DFT results

Calculations on WRu2Ir (Ama2) with r²SCAN yield a bulk elastic modulus of 353 GPa.
With r²SCAN, we obtain for FeNi₂ intermetallic (P2/m, no. 10) a bulk elastic modulus of 204 GPa.
With r²SCAN, we obtain for Li₃₁Cu(CN₂)₁₆ (I4̄2m, no. 121) a bulk elastic modulus of 54 GPa.
With r²SCAN+rVV10, we obtain for NaSc18S21 (P-62m) a bulk elastic modulus of 59 GPa.
Calculations on Ta₇MoN₈ (tantalum molybdenum nitride) (P6̄, no. 174) with r²SCAN yield a bulk elastic modulus of 322 GPa.
Calculations on NiP₂ (nickel phosphide) (Pnma, no. 62) with r²SCAN yield a bulk elastic modulus of 123 GPa.
With r²SCAN+rVV10, we obtain for Rb₂CuNbTe₄ (rubidium copper niobium telluride) (Fddd, no. 70) a bulk elastic modulus of 19 GPa.
With r²SCAN, we obtain for WP₈O₁₂ (R3̄m, no. 166) a bulk elastic modulus of 31 GPa.
Calculations on Hf2TaSi2 (P4/mbm) with r²SCAN yield a bulk elastic modulus of 176 GPa.
Calculations on La₄CuAu₂As₈ (lanthanum copper gold arsenide) (P2, no. 3) with r²SCAN yield a bulk elastic modulus of 71 GPa.
With r²SCAN, we obtain for Lu₂Co₂I (lutetium cobalt iodide) (P6₃/mmc, no. 194) a bulk elastic modulus of 61 GPa.
With r²SCAN, we obtain for YMn₂B₂C (I4/mmm, no. 139) a bulk elastic modulus of 125 GPa.
Calculations on Hf₃BO (Pnma, no. 62) with r²SCAN yield a bulk elastic modulus of 189 GPa.
Calculations on alpha-BiFeO₃ with r²SCAN yield a bulk elastic modulus of 109 GPa. Experimentally, BiFeO3 (R3c) has a bulk modulus of 100 GPa (powder, synchrotron XRD in a diamond anvil cell at room temperature).
With r²SCAN, we obtain for Bi2(SeO4)3 (R-3) a bulk elastic modulus of 20 GPa.
With r²SCAN, we obtain for WCo₆Pt intermetallic (Amm2, no. 38) a bulk elastic modulus of 224 GPa.